Computed values

GFN1-xTB (tight binding) gives ordered InP₀.₆As₀.₄ [I-4m2, tetragonal] a cell volume per atom of 27.1 Å³/atom.
Experiment gives Sn2BaS3 (P21/m) a volume of 26.70 Å³/atom (diffraction). r2SCAN predicts that Sn₂BaS₃ [I4/mmm, tetragonal] has a cell volume per atom of 27.9 Å³/atom.
Measurements on unstrained ZrGeO4 (I41/a) find a volume of 10.41 Å³/atom (diffraction). HSE06 gives ZrGeO₄ [Cmmm, orthorhombic] ((001) biaxial strain, ε = +0.75%) a cell volume per atom of 11.2 Å³/atom.
HISS predicts that Sn₂InCu₆Rh₃ [C2/m, monoclinic] has a cell volume per atom of 14.3 Å³/atom.
optB88-vdW gives Sn3Ge3S2Se2Te2 [Cm] a cell volume per atom of 28.3 Å³/atom.
As measured, unstrained Sn2Pd (I41/acd) has a volume of 21.37 Å³/atom (diffraction). PET-OMAD-S (machine-learned potential) predicts that Sn₂Pd [Fm-3m, cubic] (+1.5% uniaxial deformation along [001]) has a cell volume per atom of 22.4 Å³/atom.
PET-OMAD-S (machine-learned potential) gives ZnHgSn2P3Sb [P1] a cell volume per atom of 25.5 Å³/atom.
HSE06 predicts that CdZn₂MgS₂Se₂ [Pm, monoclinic] has a cell volume per atom of 23.6 Å³/atom.
PBEsol predicts that ZnAgCa₂ [P4/mmm, tetragonal] has a cell volume per atom of 23.9 Å³/atom.
HSE06 gives Mn₂Sc₃Mg [P4/mmm, tetragonal] (remark: doubtful: it relaxed to a cell whose proportions differ from the given one's by over 8%) a cell volume per atom of 21.7 Å³/atom.
LDA gives Bi₃SbS₄Br₄ [P1, triclinic] a cell volume per atom of 26.1 Å³/atom.
r2SCAN+rVV10 predicts that MgLiCsO₂ [C2/m, monoclinic] has a cell volume per atom of 15.0 Å³/atom.
CHGNet 0.3.0 (machine-learned potential) predicts that Ba2Bi2O2S3 [C2/m] has a cell volume per atom of 25.5 Å³/atom.
Measurements on SnV3 (Pm-3n) find a volume of 15.39 Å³/atom (diffraction). CHGNet 0.3.0 (machine-learned potential) predicts that A15 SnV₃ [Pm-3n, cubic] has a cell volume per atom of 15.3 Å³/atom.
r2SCAN gives Hg₂Pb₄Se₄TeS [Cm, monoclinic] a cell volume per atom of 34.2 Å³/atom.
HSE06 predicts that YZr3 [P63/mmc] has a cell volume per atom of 25.4 Å³/atom.
MS1 predicts that AlAgAu₂ [P4/mmm, tetragonal] has a cell volume per atom of 16.3 Å³/atom.
PBEsol predicts that Zn₃PbSSe₃ [P3m1, trigonal] has a cell volume per atom of 24.5 Å³/atom.
PBEsol predicts that ordered Hg₀.₂Zn₀.₈Te [R3m, rhombohedral] (-1.5% uniaxial deformation along [1-100]) has a cell volume per atom of 29.0 Å³/atom.
In the lab, unstrained InCuS2 (I-42d) shows a volume of 21.20 Å³/atom (diffraction). HSE06 gives CuAu-ordered InCuS₂ [P-4m2, tetragonal] ((001) biaxial strain, ε = +1%) a cell volume per atom of 21.7 Å³/atom.
MACE-MPA-0 (machine-learned potential) predicts that ordered Cs₀.₅Rb₀.₅O [Imm2, orthorhombic] has a cell volume per atom of 25.9 Å³/atom.
HSE06 gives Li2MgZnH6 [R3] a cell volume per atom of 8.9 Å³/atom.
HSE06 predicts that Rb2PdClF2Br [Amm2] has a cell volume per atom of 26.7 Å³/atom.
HSE06 gives Sn2GeSi [C2] (-1.2% uniaxial strain along [100]) a cell volume per atom of 27.4 Å³/atom.
PBEsol gives InLaPt2Al2 [P-3m1] a cell volume per atom of 19.7 Å³/atom.
PET-OMat-S (machine-learned potential) predicts that Li2CaI4 [C2/m] has a cell volume per atom of 37.9 Å³/atom.
rev-vdW-DF2 gives Ba2CaS3 [P-3m1] a cell volume per atom of 29.3 Å³/atom.
r2SCAN+SOC predicts that LaSc2InN [P4/mmm] has a cell volume per atom of 21.2 Å³/atom.
PBEsol gives Pt₄ZnNb₃ [I4/mmm, tetragonal] a cell volume per atom of 15.6 Å³/atom.
r2SCAN predicts that Ag₂SiSeTe₂ [Cmc2₁, orthorhombic] has a cell volume per atom of 28.4 Å³/atom.
vdW-DF-cx predicts that ZnIr₃ [P4/mmm, tetragonal] has a cell volume per atom of 14.0 Å³/atom.
MACE-MPA-0 (machine-learned potential) predicts that Sn₂Pb₂Se₂TeS [Cm, monoclinic] has a cell volume per atom of 29.9 Å³/atom.